Simulation summary

- GaAlP₂ (space group P3m1): PBEsol a 3.847 angstrom, c 6.333 angstrom, density ρ 3.245 g/cc, average nearest-neighbor distance 2.360 angstrom, shortest Ga–neighbor distance in the first coordination shell 2.360 angstrom, maximum first-shell bond length around gallium 2.365 angstrom
- MnFePt₃Ni₃ (space group Pmm2): PBEsol magnetization M 1.21 Bohr magnetons per atom
- ZnInGaTe₄ (space group C2), -3% (001) biaxial strain: PBEsol cell volume per atom 29.7 Å^3/atom
- L10 NiPt (space group P4/mmm): LDA electronic density of states near the Fermi level (within about 0.2 eV) 1.820 states/eV per atom, Fermi-surface average of v_F 3.040 10⁵ m/s, maximum atom-resolved spin moment 0.000 μ_B [lab value: Ni0.5Pt0.5 (alloy, Fm-3m): ordered moment = 0.28 μB (for Ni, magnetic diffuse neutron scattering)]
- KLaSnNbO₆ (space group F-43m), P = 2.5 GPa: optB88-vdW cell volume per atom 13.4 Å^3/atom
- zinc blende SiGe: PET-MAD-S 1.6 (machine-learned potential) v_t (polycrystal) 3.485 km s⁻¹, Debye temperature from elastic wave velocities 414.6 K
- Pt2Si3 (space group P63/mmc): PBEsol cell volume per atom 15.8 Å^3/atom
- SrHfSe₆, free-standing 2D crystal: LDA electronic density of states near the Fermi level (within about 0.2 eV) 0.343 states/eV per atom
- ZrO2 (space group P42/nmc), +3.6% biaxial strain in the (001) plane: vdW-DF (remark: without LO-TO splitting) top zone-centre optical mode 581 cm-1 [lab value: unstrained ZrO2 (tetragonal, P42/nmc): highest zone-centre phonon = 648 cm⁻¹ (powder, Raman spectroscopy)]
- Y₂ScInN₄ (space group Cm), +1% (001) biaxial strain: PBEsol (remark: without LO-TO splitting) top zone-centre optical mode 583 cm-1
- Ba₃ZrTi₂O₉ (space group P4/mmm), -2.4% (001) biaxial strain: PBEsol a 3.962 angstrom, c 12.27 angstrom, density ρ 6.406 g/cc, average nearest-neighbor distance 2.142 angstrom, shortest Ti–neighbor distance in the first coordination shell 1.968 angstrom, maximum first-shell bond length around titanium 1.997 angstrom
- InAuAl₂P₄ (space group Pmm2): PET-OMAD-S (machine-learned potential) cell volume per atom 21.6 Å^3/atom